HSE run on triclinic CuGe2O5 [P-1], on the lattice of CdGe2O5 finished: computed bandgap = 2.98 eV
HSE run on tetragonal Co3Ni2 [P4/mmm], +0.75% biaxial strain in the (110) plane finished: computed bandgap = 0.00 eV
BEEF-vdW run on orthorhombic CH3Cl3Sn [Pnma], at 2 GPa finished: computed bandgap = 3.87 eV
GGA-PBEsol run on tetragonal Mo5NbTaTi [I4mm] finished: computed bandgap = 0.00 eV
DD-r2SCANH run on monoclinic C10H4N2S2 [P2_1/c] finished: computed bandgap = 3.71 eV
BEEF-vdW run on monoclinic Se6TaTi2 [C2/m], -1.2% biaxial strain in the (001) plane finished: computed bandgap = 0.00 eV
r²SCAN run on trigonal Cd3Mg3SSe5 [P3m1] finished: computed bandgap = 1.61 eV
DD-r2SCANH run on rhombohedral Cl6MgNa2Sn [R3] finished: computed bandgap = 5.75 eV
BLYP run on rhombohedral ordered Na0.8Li0.2I [R-3m], +2% biaxial strain in the (11-20) plane finished: computed bandgap = 3.83 eV
OFR2 run on orthorhombic Ta7W [Cmmm], +2% uniaxial strain along [100] finished: computed bandgap = 0.00 eV
LC-ωPBE run on triclinic BrCl7Ga2O2Ta2 [P1] finished: computed bandgap = 7.44 eV
DFT-LDA run on tetragonal Cs3F6In [I4/mmm], on the lattice of Cs3TlF6 finished: computed bandgap = 4.58 eV
DD-PBE0 run on tetragonal lithium oxide (Li2O) [P4_2/mnm] finished: computed bandgap = 6.60 eV [experiment: Li2O (Fm-3m): band gap 8.0 eV (single crystal)]
HSE run on trigonal Hf3S4Te4V [P3m1], +2.4% shear strain between [11-20] and [0001] finished: computed bandgap = 0.00 eV
rev-vdW-DF2 run on trigonal F2O6P2Si [P-3] finished: computed bandgap = 6.21 eV
HSE run on tetragonal AuBr7Rb2 [I4/mmm] finished: computed bandgap = 2.22 eV
PBEsol+U run on tetragonal Ca3CuN2O [P4/mmm] finished: computed bandgap = 0.00 eV
HSE run on Al3GaO4 [C2] finished: computed bandgap = 3.29 eV
DD-PBE0 run on orthorhombic ordered In0.2Al0.8N [Imm2] finished: computed bandgap = 3.66 eV [experiment: In0.2Al0.8N (alloy, P63mc): band gap 4.44 eV (film, in the basal plane, 300 K, spectroscopic ellipsometry)]
rVV10 run on trigonal Ga2In2PSb3 [P3m1] finished: computed bandgap = 0.00 eV
r2SCAN+rVV10 run on tetragonal BaO4PtTl2 [I-4m2], on the lattice of K2BaPtO4 (remark: doubtful: a missing or small moment may come from starting with too little spin, or none) finished: computed bandgap = 0.00 eV
BLYP run on trigonal AlLaO6Pt [P312] finished: computed bandgap = 0.00 eV
HSE run on rhombohedral Ga2Se6Zn3 [R3], -1% biaxial strain in the (10-10) plane finished: computed bandgap = 2.25 eV
HSE run on B2 NiMn [Pm-3m] finished: computed bandgap = 0.00 eV [experiment: NiMn (L1_0, P4/mmm): band gap 0 eV (a metal, no gap)]
M08-HX run on triclinic C6H4BrNO2 [P-1], at 1.5 GPa finished: computed bandgap = 6.56 eV
GGA-PBEsol run on orthorhombic MoNbW5 [Fmm2], +0.75% biaxial strain in the (001) plane finished: computed bandgap = 0.00 eV
HSE12s run on tetragonal copper aluminum ditelluride (CuAlTe2) [I-42d], -0.8% uniaxial strain along [100] finished: computed bandgap = 2.36 eV [experiment: unstrained CuAlTe2 (I-42d): band gap 2.06 eV]
HSE run on orthorhombic ordered Zn0.75Hg0.25Se [Pmm2] finished: computed bandgap = 1.58 eV
DFT-LDA run on hexagonal boron nitride finished: computed bandgap = 3.32 eV [experiment: band gap 5.8 eV (hexagonal, direct)]
CAM-B3LYP run on tetragonal ordered Zn0.25Cd0.75S [I-42m] finished: computed bandgap = 4.89 eV
HSE run on SrLa2RuO6 [R-3] finished: computed bandgap = 2.18 eV
GGA-PBEsol run on monoclinic K2LiNaO4Pb [Cm] finished: computed bandgap = 1.17 eV